First-principles data

compound	symmetry	case	measured	functional	remark	result
Ge2SSe3	C2	-	-	SevenNet-0 (machine-learned potential)	without LO-TO splitting	highest zone-center phonon 328 cm⁻¹
zinc blende carborundum	-	-	-	GFN1-xTB (tight binding)	-	energy relative to the R3m structure -18.94 meV/atom
TaSiC2	P3m1	-	-	PET-OMat-S (machine-learned potential)	-	elastic constant C44 35.16 GPa
K2PtH4	I4/mmm	-2.4% uniaxial strain along [100]	-	GGA-PBE	-	volume 18.6 Å³ per atom
B3 aluminium antimonide	-	-	density 4.26 g/cm³ (300 K), a = 6.136 Å (zincblende, 298 K)	LDA	-	density 4.288 g/cm³; mean distance to the nearest neighbour 2.655 Å; lattice constant a 6.130 Å; mean distance from the Al site to its 4 nearest neighbours 2.655 Å
sodium strontium indium phosphide NaSrIn3P4	P-43m	-	-	MS2	doubtful: it includes the strain energy of another functional's geometry	formation energy -0.32 eV per atom
indium gallium aluminum nitride In2GaAlN4	Pm	+3% biaxial strain in the (010) plane	-	MACE-MPA-0 (machine-learned potential)	-	volume 14.0 Å³ per atom
Rh-Cu-Al compound RhCuAl2	P4/mmm	-2% biaxial strain in the (001) plane	-	GGA-PBE	-	volume 13.3 Å³ per atom
ScGa2AlS6	R3	-	-	MACE-MPA-0 (machine-learned potential)	-	volume 19.3 Å³ per atom
Al2B3As5	R3m	-	-	MACE-MPA-0 (machine-learned potential)	-	lowest optical phonon at the zone centre (negative if imaginary) 44.14 cm⁻¹
Ag-Cu-Al compound AgCu11Al4	P-4m2	at 9 GPa	-	MACE-MPA-0 (machine-learned potential)	-	volume 12.1 Å³ per atom
niobium tungsten silicide NbWSi4	C2/m	+2.25% biaxial strain in the (100) plane	-	GGA-PBE	-	lattice constant a 8.631 Å; lattice constant b 3.330 Å; lattice constant c 6.663 Å; density 7.308 g/cm³; mean distance to the nearest neighbour 2.645 Å; shortest distance from Si to its first shell of neighbours 2.633 Å
molybdenum rhenium sulfide MoReS4	P-6m2	-	-	PBE+D3(BJ)	-	density of states within about 0.2 eV of the Fermi level 0.561 states/eV per atom
YScAlN3	P3m1	+0.5% biaxial strain in the (0001) plane	-	r2SCAN0	-	calculated smallest direct gap 3.656 eV
PbSi2CGe2	P3m1	-	-	rVV10	-	lattice constant a 3.277 Å; lattice constant c 12.67 Å; density 5.930 g/cm³; mean distance to the nearest neighbour 2.291 Å; shortest distance from Ge to its first shell of neighbours 2.412 Å; longest distance from Ge to its first shell of neighbours 2.532 Å
platinum nickel telluride PtNiTe2	P-3m1	-1.5% uniaxial strain along [1-100]	-	GGA-PBE	-	density of states within about 0.2 eV of the Fermi level 0.638 states/eV per atom; energy relative to the unstrained cell 0.792 meV/atom; uniaxial stress, positive in tension -0.922 GPa
GeSb2S4	R3m	-1% uniaxial strain along [0001]	-	LAK	-	calculated smallest direct gap 0.378 eV
Mn2ZrTiO6	R3	+1.5% uniaxial strain along [1-100]	-	rigid-ion Morse (force field)	-	energy relative to the unstrained cell 1.780 meV/atom; uniaxial stress, positive in tension 3.163 GPa
Ni-Cu-Al compound NiCuAl2	P4/mmm	-	-	PET-OMat-S (machine-learned potential)	-	shear modulus (Hill average) 55.81 GPa; Young's modulus (Hill average) 147.4 GPa; elastic constant C11 170.0 GPa; elastic constant C12 123.2 GPa; elastic constant C13 121.0 GPa; elastic constant C33 163.5 GPa
WMo3S7Te	P3m1	-2% biaxial strain in the (0001) plane	-	GFN1-xTB (tight binding)	-	volume 17.1 Å³ per atom
hafnium cobalt nickel silicide HfCoNi2Si4	Pm	+2% uniaxial strain along [100]	-	MACE-MPA-0 (machine-learned potential)	-	volume 13.3 Å³ per atom
trigermanium tetranitride	I-43d	on the lattice of Zr3N4	-	GGA-PBEsol	-	lowest optical phonon at the zone centre (negative if imaginary) 142.7 cm⁻¹
molybdenum hemicarbide	Fd-3m	-	-	GGA-PBEsol	-	density of states within about 0.4 eV of the Fermi level 0.560 states/eV per atom
barium tin zirconium oxide BaSnZr2O6	Cmcm	-	-	HSE06@PBE	-	calculated band gap 3.83 eV
CuPt-ordered GaAlAs2	-	+3% uniaxial strain along [1-100]	-	GGA-PBE	-	lowest optical phonon at the zone centre (negative if imaginary) 64.58 cm⁻¹
BaSr2Ti2SnO9	P3m1	+2% biaxial strain in the (11-20) plane	-	PET-OMat-S (machine-learned potential)	-	volume 13.5 Å³ per atom
Nb4AlSiC2	Pm	at 20 GPa	-	PET-OMAD-S (machine-learned potential)	-	volume 12.6 Å³ per atom
magnesium manganese oxide Mg3Mn4O7	Immm	-2.4% biaxial strain in the (100) plane	-	PET-OMat-S (machine-learned potential)	-	energy relative to the unstrained cell 11.39 meV/atom; mean in-plane stress, positive in tension -7.236 GPa
diantimony triselenide	C2/m	-	Sb2Se3 (Pnma): volume 26.92 Å³/atom (diffraction)	PBE+D3(BJ)	-	volume 26.1 Å³ per atom
GaAlAsP	Pmm2	at 3 GPa	-	GGA-PBEsol	-	static dielectric constant 12.1
Nb2Re2S3Se5	P3m1	-	-	optB86b-vdW	-	density of states within about 0.4 eV of the Fermi level 0.772 states/eV per atom
manganese aluminum telluride MnAl2Te4	I-42m	-	-	GGA-PBEsol	-	electron effective mass 0.70 electron masses